Calculated properties

At the r2SCAN level, In4GaPSb4 [R3m] shows a volume of 32 Å3/atom. At the r2SCAN level, monoclinic In3GaTeSe2S [Pm] shows a volume of 27 Å3/atom. At the r2SCAN+D3(BJ) level, monoclinic MgAu2F8 [C2/m] (-1.5% (001) biaxial strain) shows a volume of 13 Å3/atom. In the lab, unstrained MgAu2F8 (P21/c) shows a volume of 14.02 Å³/atom (diffraction). At the LDA level, HfNb3V2N6 [P3m1] shows a volume of 10 Å3/atom. According to HISS, BaPtAu4 [Cmmm] (at 4 GPa) has a volume of 21 Å3/atom. At the PET-OMat-S (machine-learned potential) level, trigonal InGa5As6 [P31m] shows a volume of 25 Å3/atom. According to rigid-ion Morse (force field), CaO (-3% (111) biaxial strain) has a volume of 13 Å3/atom. Experimentally, unstrained CaO (Fm-3m) has a volume of 13.92 Å³/atom (300 K, diffraction). At the HSE06 level, hexagonal HfB2 (uniaxial strain ε = +1% along [1-100]) shows a volume of 10 Å3/atom. In experiments on unstrained HfB2 (P6/mmm), the volume is 9.90 Å³/atom (diffraction). According to PET-OMat-S (machine-learned potential), orthorhombic Ni3S [Cmcm] (+3% (001) biaxial strain) has a volume of 12 Å3/atom. According to PBEsol, tetragonal Mg2Cd3ZnTe6 [P-4m2] has a volume of 33 Å3/atom. According to r2SCAN, Co2HfGa [P4/mmm] (+3% biaxial strain in the (001) plane) has a volume of 14 Å3/atom. At the rev-vdW-DF2 level, orthorhombic BSe [Fmm2] shows a volume of 16 Å3/atom. According to HSE06, monoclinic Rh3Si2 [C2/m] has a volume of 14 Å3/atom. At the HISS level, orthorhombic Ga2AlSb3 [F222] shows a volume of 23 Å3/atom. According to LDA, B2 CoGa [Pm-3m] (+2% biaxial strain in the (111) plane) has a volume of 11 Å3/atom. When unstrained CoGa (Pm-3m) is measured, the volume is 11.98 Å³/atom (diffraction). At the HSE12s level, monoclinic BaAg2SiSe2Te2 [C2] (remark: doubtful) shows a volume of 30 Å3/atom.